Within WC, CsRbSb2O5 [P1] (on the lattice of CsRbBi2O5) is found to have an electron effective mass of 1.46 mₑ.
Within HSE06, Mo3Co4Sn2 [P-3m1, trigonal] is found to have a mean density of states in a window of roughly ±0.2 eV centred on E_F of 0.379 states/eV per atom, a spin polarization around the Fermi energy of 32.15 % and a largest single-site spin moment (m_max) of 1.858 μ_B.
Within r2SCAN, WAu4 [I4/m] is found to have a mean density of states in a window of roughly ±0.2 eV centred on E_F of 0.908 states/eV per atom, a G_H of 31.32 GPa, a Young's modulus (Voigt–Reuss–Hill average) of 89.03 GPa, a c11 of 229.0 GPa, a c12 of 173.8 GPa and a c13 of 171.7 GPa.
Within HSE06, Ca2GeS4 [P21/m] is found to have a volume per atom of 23.1 A^3/atom.
ScAgLiAl [F-43m, cubic] was studied in HSE06, where its B_0 equals 79 GPa.
Within r²SCANh, hexagonal lanthanum sesquioxide is found to have a calculated band gap of 5.09 eV. Experimentally, it has a band gap of 5.8 eV (hexagonal).
K2Ti4O9 (potassium tetratitanate) [C2/m, monoclinic] was studied in DD-RSH-CAM, where its calculated band gap equals 6.63 eV. As measured, it has a band gap of 3.54 eV (optical absorption edge).
ZrTeBrI [R3m, rhombohedral] was studied in r²SCAN+D3(BJ), where its volume per atom equals 32.9 A^3/atom.
Within WC, rutile-type tungsten(IV) oxide is found to have a mean density of states in a window of roughly ±0.2 eV centred on E_F of 0.267 states/eV per atom.
Within SevenNet-l3i5+D3(BJ) (machine-learned potential), ordered Sn0.75Si0.25O2 [C222, orthorhombic] is found to have a volume per atom of 12.5 A^3/atom.
HfNbF6 [Fm-3m, cubic] (ε_biax = +0.5% in the (111) plane) was studied in r2SCAN, where its a equals 8.280 angstrom, its density ρ equals 4.510 g/cm^3, its avg. NN distance r_NN equals 2.026 angstrom, its shortest bond length from F to its first coordination sphere equals 2.011 angstrom, its maximum first-shell F–neighbour separation r_max equals 2.129 angstrom and its relative change in the (111) interplanar spacing equals -1.043 %.
An isolated sheet of CrSbS4 was studied in r2SCAN (remark: not the ground state), where its calculated band gap equals 0.00 eV.
Within PET-MAD-S 1.6 (machine-learned potential), Ta3TiC4 [Pm-3m, cubic] is found to have a volume per atom of 10.9 A^3/atom.
Within evGW0@PBEsol, Sc5GaN6 [C2/m, monoclinic] (ε_biax = +3% in the (001) plane) is found to have a calculated band gap of 1.58 eV.
Within PBEsol, CsRbH2Cl4 [I422] (at 1.5 GPa) is found to have a hole effective mass m_h* harmonically averaged over directions of 1.141 mₑ.
GaVO4 [I41/amd] was studied in N12-SX, where its calculated band gap equals 4.73 eV.